First-principles data

KNa3Nb4O12 [Im-3m] was studied in MN12-SX, where its calculated band gap equals 3.27 eV.
PtNiSi2 [P2_1/m] was studied in OFR2, where its ΔHf equals -0.59 eV/atom.
The (110) surface of FeRh2In [Fm-3m] (8.7 Å film) was studied in rMS-RPBEl, where its density of states within about 0.2 eV of the Fermi energy equals 0.525 states/eV per atom, its spin polarization near EF equals -32.87 % and its maximum local spin moment equals 3.372 μ_B.
Within DFT (PBEsol), KLi2ScSb2 [C2/m] is found to have a V/N of 25.1 Å^3/atom.
Within DFT-LDA, the (11-20) surface of CaSn2Te3 [P-3m1] (11.1 Å film) (remark: doubtful: it includes the strain energy of another functional's geometry) is found to have a surface energy per unit area of 0.57 J m⁻².
Within DFT (PBEsol), the (111) surface of CrCo3 [Pm-3m] (6.0 Å film) (remark: doubtful) is found to have a net magnetic moment μ of 0.33 μB per atom.
VMn3Te8 [R-3m] was studied in r²SCAN+rVV10, where its net magnetic moment μ equals 0.90 μB per atom.
Within DFT (PBEsol), Sc_Zr in Zr2Co [I4/mcm] (1/16 substitution) is found to have a density of states within about 0.4 eV of the Fermi energy of 1.162 states/eV per atom.
V_Zr⁰ (14-fold site) in Zr2Ga [P6_3/mmc] (36-atom host supercell, Ga-rich regime) was studied in DFT (PBEsol), where its formation energy equals 0.59 eV.
Within r2SCAN meta-GGA, Y2Pt3PdGe4 [C222] is found to have a density of states within about 0.4 eV of the Fermi energy of 0.444 states/eV per atom.
Within SOGGA, MnAuCuAl [F-43m] (remark: doubtful) is found to have a density of states within about 0.4 eV of the Fermi energy of 0.340 states/eV per atom and a spin polarization near EF of -18.85 %.
Within HSE06 hybrid DFT, the (11-20) surface of GaBN2 [P3m1] (7.2 Å film) is found to have an electron affinity of 2.55 eV.
Within HSE06 hybrid DFT, Ir6Rh6Ti3Al [Fmm2] is found to have a calculated band gap of 0.00 eV.
Within HSE06 hybrid DFT, Mg5PdCu4(110) surface [P4/mmm] (thickness t = 8.8 Å) (remark: doubtful: it includes the strain energy of another functional's geometry) is found to have a surface energy per unit area of 1.04 J m⁻².
SnSi3Ge2C2 [Pm] was studied in r2SCAN meta-GGA, where its V/N equals 15.7 Å^3/atom.
Within HSE06 hybrid DFT, MoGeSi(100) surface [P4/nmm] (thickness t = 8.5 Å) is found to have a vacuum work function of 4.80 eV.
Within HSE06 hybrid DFT, Ag2CdGeSe2Te2(110) surface [Fmm2] (thickness t = 9.2 Å) is found to have a calculated band gap of 1.44 eV.
La2PtAl3 [R-3m] was studied in r2SCAN meta-GGA, where its a-axis lattice constant equals 5.667 Å and its c-axis lattice parameter equals 13.70 Å.
LaYO3 (lanthanum yttriate) [Pmn2_1] was studied in MACE-MPA-0 (machine-learned potential), where its ΔHf equals -3.53 eV/atom.
Within SOGGA, Na_Li in LiO8 [P-1] (1/4 substitution) is found to have a density of states within about 0.4 eV of the Fermi energy of 0.305 states/eV per atom.
When CoPd (alloy, Fm-3m) is measured, the saturation moment per atom is 1.165 μB (magnetic induction). CoPd [P-3m1] was studied in WC, where its net magnetic moment μ equals 1.04 μB per atom.
Within r2SCAN meta-GGA, Cr_i⁰ in CsMnCrF6 [P312] (pure-element reservoirs, 27-atom supercell) is found to have a formation energy of 2.13 eV.
Within DFT (PBEsol), Zr4TiZn [P4/mmm] is found to have a density of states within about 0.2 eV of the Fermi energy of 1.179 states/eV per atom, a G_VRH of 33.34 GPa, a VRH Young's modulus of 90.24 GPa, a second-order elastic constant C11 of 146.7 GPa, a second-order elastic constant C12 of 63.02 GPa and a second-order elastic constant C13 of 93.62 GPa.
Within r2SCAN meta-GGA, Mo_Nb⁰ in TaNb2Mo5 [I4/mmm] (cell size N_atoms = 32) is found to have an average outward movement of the atoms coordinating the defect site of -0.020 Å and a largest host-atom relaxation distance of 0.021 Å.
A two-dimensional (2D) nanosheet of Sn2PtS6 [C2/m] (2L) was studied in HSE12s, where its calculated minimum direct band gap equals 2.603 eV.
Within DFT (PBEsol), WMo2CrC4 [Imm2] is found to have a ΔHf of -0.15 eV/atom.
La_Y in Mg3Y3RhCuZn [P3] (1/9 substitution) was studied in DFT-LDA, where its density of states within about 0.4 eV of the Fermi energy equals 0.787 states/eV per atom.
Within PBEsol+D3(BJ), a sheet of Ga2TeSe [P3m1] (1 layer) (remark: doubtful) is found to have an electron affinity of 3.70 eV.
Within BEEF-vdW, Sc2AuAl3 [P6_3/mmc] (remark: doubtful: it includes the strain energy of another functional's geometry) is found to have a ΔHf of -0.57 eV/atom.
InGaSeTe [P3m1] was studied in HSE06+D3(BJ), where its calculated maximum bandgap in the neighbourhood of the Fermi energy equals 0.590 eV and its calculated energy of the lowest unoccupied state relative to the highest occupied state equals 0.590 eV.
Y_i⁰ in Y8GaAl2 [P-1] (cell size N_atoms = 33) was studied in DFT (PBEsol), where its density of states within about 0.4 eV of the Fermi energy equals 1.028 states/eV per atom.
Within rVV10, a sheet of H3CdSI3 [P1] (4 layers) is found to have a harmonic average of the effective mass of holes over crystal directions of 1.388 m₀.